{"formula": "C10H9BrN2O", "sg": "P-1", "xc": "DFT-LDA", "calculated direct band gap [eV]": 3.043}
{"formula": "orthorhombic Na2SiSe3", "sg": "Cmc21, no. 36", "case": "(001) in-plane biaxial strain of +1%", "xc": "M08-HX", "calculated direct band gap [eV]": 5.239}
{"formula": "trigonal SnZrHfSe6", "sg": "P312, no. 149", "xc": "r2SCAN+rVV10", "calculated direct band gap [eV]": 0.503}
{"formula": "monoclinic SnMg3Si2O8", "sg": "C2/m, no. 12", "case": "(100) in-plane biaxial strain of -1%", "xc": "HSE06 hybrid DFT", "calculated direct band gap [eV]": 3.480, "elastic strain energy [meV per atom]": 1.554, "mean in-plane stress σ∥ (positive = tensile) [GPa]": -1.947}
{"formula": "Cu2ZnGeS2Se2", "sg": "C2", "expt.": "Cu2ZnGeS2Se2 (alloy, I-4): band gap = 1.69 eV (film, external quantum efficiency edge)", "xc": "TASK", "calculated direct band gap [eV]": 0.909}
{"formula": "monoclinic AlMnB", "sg": "C2/m, no. 12", "case": "(001) in-plane biaxial strain of +2.4%", "xc": "HSE06 hybrid DFT", "calculated direct band gap [eV]": 1.024, "elastic strain energy [meV per atom]": 13.69, "mean in-plane stress σ∥ (positive = tensile) [GPa]": 8.692}
{"formula": "rhombohedral K3TeO3F3", "sg": "R3, no. 146", "case": "+3% biaxial strain parallel to (0001), zero out-of-plane strain", "xc": "r2SCAN meta-GGA", "calculated direct band gap [eV]": 3.314}
{"formula": "trigonal Pt2SnS3Se3", "sg": "P3m1, no. 156", "xc": "HSE06+D3", "calculated direct band gap [eV]": 1.635}
{"formula": "monoclinic C4Te6", "sg": "P21/c, no. 14", "xc": "HSE06+D3(BJ)", "calculated direct band gap [eV]": 0.938, "directionally averaged hole effective mass (harmonic mean) [m₀]": 0.669}
{"formula": "monoclinic Be2F3I", "sg": "Cm, no. 8", "xc": "r2SCAN+D3(BJ)", "calculated direct band gap [eV]": 5.552}
{"formula": "C5H8O3S2", "sg": "P21/c", "xc": "rVV10", "calculated direct band gap [eV]": 2.828}
{"formula": "NaScAg2Cl6", "sg": "R3", "case": "at 6 GPa", "xc": "DD-RSH-CAM", "calculated direct band gap [eV]": 6.136}